{"formula": "Sb2PCl", "sg": "P3m1", "xc": "PET-OMat-S (machine-learned potential)", "volume [Å³/atom]": 27.7}
{"formula": "HfTi2Si2", "sg": "I4/mmm", "case": "+1.2% biaxial strain in the (110) plane", "xc": "DFT-PBE", "volume [Å³/atom]": 16.8}
{"formula": "WHfO5", "sg": "I4mm", "case": "P = 1.5 GPa", "xc": "DFT-PBE", "volume [Å³/atom]": 19.4}
{"formula": "TiWS3Se", "sg": "P3m1", "case": "P = 4.5 GPa", "xc": "rev-vdW-DF2", "volume [Å³/atom]": 17.5}
{"formula": "VAlRbO4", "sg": "Cm", "xc": "PBE+U", "volume [Å³/atom]": 17.7}
{"formula": "Ni3CoB2", "sg": "C2", "case": "(100) plane strained biaxially by -1.2%", "xc": "MACE-MPA-0 (machine-learned potential)", "volume [Å³/atom]": 8.7}
{"formula": "CuLi2Ge", "sg": "F-43m", "xc": "AM05", "volume [Å³/atom]": 12.9}
{"formula": "ReMoW2S8", "sg": "P3m1", "xc": "r²SCAN+D3(BJ)", "volume [Å³/atom]": 17.9}
{"formula": "face-centered cubic Pd", "experiment": "volume 14.71 Å³/atom (diffraction)", "xc": "SevenNet-l3i5 (machine-learned potential)", "volume [Å³/atom]": 15.5}
{"formula": "Mg2Cd3S4Se", "sg": "R3m", "xc": "PET-OMat-S (machine-learned potential)", "volume [Å³/atom]": 25.6}
{"formula": "NiPtFeMn", "sg": "Pmmm", "case": "(010) plane strained biaxially by +2.4%", "xc": "DFT-PBE", "volume [Å³/atom]": 13.3}
{"formula": "rutile MoO2", "sg": "P4_2/mnm", "experiment": "volume 11.02 Å³/atom (diffraction)", "xc": "DFT-PBE", "volume [Å³/atom]": 11.1}
{"formula": "RuTaN2", "sg": "P-6", "case": "P = 6 GPa", "xc": "DFT-PBE", "volume [Å³/atom]": 10.9}
{"formula": "anti-CdCl2-type Cs2O", "sg": "R-3m", "experiment": "volume 33.10 Å³/atom (diffraction)", "xc": "PET-MAD-S 1.6 (machine-learned potential)", "remark": "doubtful: it relaxed to a cell whose proportions differ from the given one's by over 8%", "volume [Å³/atom]": 32.8}
{"formula": "MnLi2SiO4", "sg": "Fmm2", "experiment": "MnLi2SiO4 (Pmn21): volume 10.52 Å³/atom (295 K, diffraction)", "xc": "DFT-PBEsol", "volume [Å³/atom]": 10.4}
{"formula": "InCsO2", "sg": "P6_3/mmc", "case": "P = 8 GPa", "xc": "MACE-MPA-0+D3(BJ) (machine-learned potential)", "volume [Å³/atom]": 16.0}